DFT results

CaGeO5Zr (P-1, no. 2) was studied in DFT (LDA), where its ΔH_f equals -3.06 eV/atom.
Within HSEsol, BaSnTe2 (R-3m, no. 166) is found to have a calculated smallest direct gap of 1.713 eV.
Within WC, PbGe5 (P63mc) is found to have a mean density of states in a window of roughly ±0.4 eV centred on E_F of 0.200 states/eV per atom.
Within DFT-r2SCAN, rhombohedral Al4C3 (-1% biaxial strain in the (10-10) plane) is found to have a volume per atom of 11.3 Å^3/atom. Measurements on unstrained Al4C3 (R-3m) find a volume of 11.42 Å³/atom (diffraction).